Computed values

compound	space group	experiment	method	result
chalcopyrite silver indium sulfide	-	a = 5.828, c = 11.19 Å (chalcopyrite, 298 K, low-temperature form)	BLYP	unit cell dimension a 6.064 Å; length of lattice vector c 11.730 Å
Pb5(PO4)3Cl	P63/m	volume = 15.14 Å³/atom (diffraction)	B3LYP	cell volume per atom 16.1 Å^3/atom
cubic europium(II,III) sulfide	I-43d, #220	-	DFT (PBEsol)	m_spin(Eu) 6.41 μ_B
olivine cobalt orthosilicate	-	a = 10.304, b = 6.004, c = 4.782 Å (diffraction, on the paper's own axes)	revPBE	unit cell dimension a 10.484 Å; b lattice parameter 6.028 Å; length of lattice vector c 4.865 Å